First-principles data

## La2Hf2O7 in C2/m
MACE-MPA-0+D3(BJ) (machine-learned potential) results
formation energy per atom: -3.67 eV atom⁻¹

## PtSn in Pnma, No. 62
DFT-r2SCAN results
N(E) within ~0.4 eV of EF: 0.255 states/eV per atom
maximum zone-centre vibrational frequency of the computational cell: 194.2 cm^-1

## Hf2Ti2O in P-3m1, No. 164, constrained to the Hf2Zr2O lattice
DFT-HSE06 results
theoretical band gap: 0.00 eV

## germanium(II) selenide in R-3m, No. 166
rVV10 results
remark: without LO-TO splitting
maximum zone-center phonon frequency (no LO-TO splitting): 240 cm^-1
measured: GeSe (gamma, hexagonal layered, P63mc): highest zone-centre phonon = 269 cm⁻¹ (Raman spectroscopy)